[r2SCAN] Ca3Ni4Si4 (I-43m): a-axis length = 7.151 angstrom
[r2SCAN] FeCoPt4Ni4 (P4mm): a-axis length = 2.699 angstrom, lattice parameter c = 17.59 angstrom, mass density = 14.64 g/cc, average nearest-neighbor distance ⟨dNN⟩ = 2.570 angstrom, smallest interatomic separation = 2.451 angstrom
[r2SCAN] HgP2 (P43212): a-axis length = 5.293 angstrom, lattice parameter c = 19.74 angstrom
[PBEsol] Mn2CoGe (P4/mmm): a-axis length = 3.575 angstrom, lattice parameter c = 3.615 angstrom
[r2SCAN] Ta3W3Mo (Cm): a-axis length = 4.599 angstrom, lattice constant b = 3.207 angstrom, lattice parameter c = 15.96 angstrom
[r2SCAN] RuIrPd (P3m1): a-axis length = 2.715 angstrom, lattice parameter c = 13.33 angstrom, mass density = 15.60 g/cc, average nearest-neighbor distance ⟨dNN⟩ = 2.670 angstrom, smallest interatomic separation = 2.638 angstrom
[r2SCAN] TiSi4TaC6 (P3m1), P substituting for Si (site 1 of 4), 1 in 16: a-axis length = 3.149 angstrom, lattice parameter c = 15.93 angstrom, ⟨d⟩ from the doped site to its 4 NNs = 1.857 angstrom, ΔV_atom/V_atom = -0.303 %
[r2SCAN] Ta2O5 (tantalum pentoxide) (Cmmm): a-axis length = 3.845 angstrom, lattice constant b = 13.06 angstrom, lattice parameter c = 3.865 angstrom
[r2SCAN] tetragonal diplatinum silicide, gallium substitutional on platinum (GaPt), 6.25% Ga doping: a-axis length = 3.946 angstrom, lattice parameter c = 5.985 angstrom, ⟨d⟩ from the doped site to its 10 NNs = 2.705 angstrom, ΔV_atom/V_atom = 0.532 %
[r2SCAN] ordered Mg0.5Hg0.25Zn0.25S (P3m1), cadmium substitutional on mercury (CdHg), 1 in every 4 substituted: a-axis length = 3.993 angstrom, lattice parameter c = 13.11 angstrom, ⟨d⟩ from the doped site to its 4 NNs = 2.515 angstrom, ΔV_atom/V_atom = -0.148 %
[PBEsol] FePd5Sb (P4/mmm): a-axis length = 3.914 angstrom, lattice parameter c = 7.317 angstrom
[r2SCAN] FeB-type zirconium monogermanide, tantalum substitutional on zirconium (TaZr), 1 in every 16 substituted: a-axis length = 7.076 angstrom, lattice constant b = 3.905 angstrom, lattice parameter c = 5.394 angstrom, ⟨d⟩ from the doped site to its 7 NNs = 2.792 angstrom, ΔV_atom/V_atom = -0.917 %
[r2SCAN] BaCdP2O7 (barium cadmium pyrophosphate) (P-1), lutetium substitutional on barium (LuBa), 1 in every 4 substituted: a-axis length = 5.786 angstrom, lattice constant b = 7.008 angstrom, lattice parameter c = 7.461 angstrom, ⟨d⟩ from the doped site to its 10 NNs = 2.651 angstrom, ΔV_atom/V_atom = -1.277 %
[PBEsol] Ti4IrCu, (110)-oriented slab, around 8 Å in thickness: a-axis length = 4.234 angstrom, lattice constant b = 10.03 angstrom, average nearest-neighbor distance ⟨dNN⟩ = 2.560 angstrom, vertical distance between the top and bottom atoms = 6.479 angstrom
[r2SCAN+rVV10] W2NCl8 (P-1): a-axis length = 6.228 angstrom, lattice constant b = 6.294 angstrom, lattice parameter c = 6.946 angstrom
[r2SCAN] Pt3In2 (P63/mmc): a-axis length = 5.610 angstrom, lattice parameter c = 13.84 angstrom; vs lab value: a = 5.576, c = 13.692 Å (hexagonal Pt3Tl2 type, 300 K, x-ray powder diffraction)